Formula	Symmetry	System	Functional	Volume [Å³ per atom]	experiment
Hf₃ZrO	Cm	-	r2SCAN meta-GGA	18.6	-
Zn₈Ge₄Si₄AsP₁₅	P1	-	r2SCANh	19.5	-
Ti₃GaO	Cmcm	-	DFT-LDA	12.8	-
Ni₃Pt₄	I4/mmm	-	r2SCAN meta-GGA	13.4	-
Sc₃TaO₇	C222₁	-	r2SCAN meta-GGA	11.7	-
CaAl₂O₄	P2₁/m	-	r2SCAN meta-GGA	10.3	CaAl2O4 (P21/c): volume = 12.76 Å³/atom (diffraction)
Hf₂ZrN₄	Pnma	-	r2SCAN+rVV10	12.1	-
AgGaTe₂	I4̄2d	-	HSE06+D3	29.2	volume = 29.51 Å³/atom (diffraction)
Mg₃HfCu₈	R3m	-	r2SCAN meta-GGA	14.1	-
Tm₃Sb	P4₂/n	-	r2SCAN meta-GGA	28.1	volume = 27.97 Å³/atom (273 K, diffraction)
Zn₂₃Be₉O₃₂	P4̄	ISPIN = 1	HSE06 hybrid DFT	10.2	-
Mg3HgTe4	P-43m	-	r2SCAN+rVV10	33.7	-